DFT results

Compound  Space group  Case  lab value  Method  Remark  Calculated band gap [eV]
HfPt3Si4  Pm  -  -  r2SCAN  -  0.00
Pb2ZrTiO6  P4mm  -0.5% biaxial strain in the (001) plane  -  LDA  -  1.56
BaCaZr2O6  P4/mmm  -  -  LAK  -  3.97
gamma-TiH  P42/mmc  -2.4% biaxial strain in the (001) plane  -  r2SCAN  -  0.00
orthorhombic ordered GeS0.5Se0.5  Pmn21  -  GeS0.5Se0.5 (alloy, Pnma): band gap 1.38 eV (polarised absorption and photoreflectance)  GW (G0W0 from PBE)  -  1.33
orthorhombic Mo3ReS8  Imm2  biaxially strained by +2% in the (001) plane, cell otherwise fixed  -  PBE+D3(BJ)  -  0.00
Ni6GeSi2  P31m  on the lattice of Pd6GeSi2  -  LDA  -  0.00
tetragonal AgPO2  P4mm  at 1.5 GPa  -  PBEsol  -  0.00
Cu2Se  Pn-3m  -  Cu2Se (phase not stated): band gap 1.4 eV  HSE06  -  2.98
trigonal Zr2HfO6  P-3m1  at 2.5 GPa  -  AM05  -  3.36
wurtzite CdS  P63mc  at 2 GPa  CdS (P63mc) at ambient pressure: band gap 2.42 eV (bulk)  HSE06@PBE  -  2.09
rhombohedral ordered AlP0.5As0.5  R3m  (0001) in-plane biaxial strain of +2.4%  -  PBEsol  -  1.24
tetragonal SrC2  I4/mmm  -  -  HSE06@PBE  -  2.78
vacancy-ordered double perovskite Cs2SnCl6  -  -  optical gap 3.97 eV (cubic vacancy-ordered double perovskite, powder, UV-visible reflectance/absorption)  r2SCAN+rVV10  -  3.14
hexagonal ordered Cd0.5Zn0.5S  P-6m2  -  -  PBEsol  -  0.53
orthorhombic ordered Mg0.75Zn0.25O  Cmmm  uniaxial [010] strain of -0.8%  -  GW (G0W0 from PBE)  -  5.29
orthorhombic ordered Ta0.2Nb0.8N  Amm2  (001) in-plane biaxial strain of +0.8%  -  r2SCAN  -  0.00
trigonal ordered Ge0.875Sn0.125  P3m1  biaxially strained by +3% in the (0001) plane, cell otherwise fixed  Ge0.875Sn0.125 (alloy, Fd-3m): band gap 0.49 eV (film, 4 K, photoluminescence peak)  PBEsol  -  0.00
Sr2ZrSnO6  I4/m  +2% biaxial strain in the (110) plane  -  HSE06  -  5.65
triclinic In2GaAl3P2N4  P1  (001) in-plane biaxial strain of +1.2%  -  HSE06@PBE  -  2.19
trigonal Al3As2Sb  P3m1  (0001) in-plane biaxial strain of +1%  -  GW (G0W0 from PBE)  -  1.13
Ba3FeN3  P63/m  -4.5% biaxial strain in the (0001) plane  -  PBEsol  -  0.00
tetragonal Sr2SnPbO6  I4/m  -  -  WC  -  0.91
LaLuO3  P3m1  +1.5% uniaxial strain along [11-20], other dimensions held  LaLuO3 (Pnma): optical gap 5.6 eV (at an unstated temperature, on a single crystal)  HSE06@PBE  doubtful: the k-points may have missed a band edge, or a crossing of bands  6.00
orthorhombic ordered SnS0.5Se0.5  Amm2  at 0.5 GPa  -  rVV10  -  0.42
trigonal Hg2Sb2Te5  P3m1  P3m1-type order, 29% pairs of dissimilar atoms  -  PBEsol  -  0.00
hexagonal K5AgS3  P-62m  (0001) in-plane biaxial strain of +0.5%  -  LDA  -  0.95
tetragonal B2PN  P-4m2  -  -  HSE06  -  1.36
rhombohedral B6N5P  R3  (0001) in-plane biaxial strain of -3.6%  -  GW (G0W0 from PBEsol)  -  4.32
hexagonal ordered Ta0.5Nb0.5N  P-6m2  P-6m2-type order, 25% pairs of dissimilar atoms  -  LDA  -  0.00
orthorhombic Pb2SnTiO6  Amm2  -  -  PBEsol  -  2.20
CuAu-ordered Ga0.5In0.5Sb  P-4m2  at 1.5 GPa  Ga0.5In0.5Sb (alloy, F-43m) at ambient pressure: band gap 0.43 eV  LDA (VWN)  -  0.00